Simulation summary

DFT-r2SCAN predicts that YZn₃ (#62) (c > a > b) has a length of lattice vector a of 6.634 Å, a cell parameter along the b axis of 4.344 Å and a unit-cell parameter c of 10.012 Å. In experiments on it, a = 6.69, b = 4.405, c = 10.111 Å (diffraction, on the paper's own axes).
r2SCAN+rVV10 gives the perovskite polymorph of PrScO₃ (orthorhombic Pnma, fully relaxed, pseudocubic setting with a ≤ b ≤ c) a length of lattice vector a of 4.013 Å, a unit-cell edge length b of 4.029 Å, a unit cell parameter c of 4.029 Å and a formula unit volume V_fu of 65.10 Å³.